When NiPt (space group No. 166) is calculated with PW91 (remark: doubtful: it includes the strain energy of another functional's geometry), the formation energy per atom is 0.0 eV atom⁻¹. Measurements on NiPt (P4/mmm) find a formation enthalpy of -19 kJ/mol (298 K, calorimetry).

We ran vdW-DF on C3NbTaTi (space group No. 156) (remark: doubtful: it includes the strain energy of another functional's geometry) and found that its formation energy per atom is -0.8 eV atom⁻¹.

When Se4SnW (space group No. 156) is calculated with rev-vdW-DF2, the formation energy per atom is -0.2 eV atom⁻¹.

We ran r²SCAN+rVV10 on CaHf2O6Pb (space group No. 121) (remark: doubtful: it includes the strain energy of another functional's geometry) and found that its formation energy per atom is -3.3 eV atom⁻¹.